Calculated properties

- BaCoO₂ (P4/nmm, tetragonal): PET-OMat-S (machine-learned potential) (remark: not the ground state) V/N 15.6 A^3/atom; vs experiment: BaCoO2 (P3121): volume 16.62 Å³/atom (diffraction)
- AlCa₈CdHg₆ (Cmmm, orthorhombic): SevenNet-l3i5 (machine-learned potential) (remark: without LO-TO splitting) top zone-centre optical mode 187 cm^-1
- GeOPt (Pca2₁, orthorhombic): HLE17 electron effective mass 0.26 mₑ
- LaN₄Sm₃ (Pm-3m, cubic), -2.4% uniaxial strain parallel to [110]: PET-OMat-S (machine-learned potential) E(ε) − E(0) 6.891 meV atom⁻¹, uniaxial stress σ (positive in tension) -5.516 GPa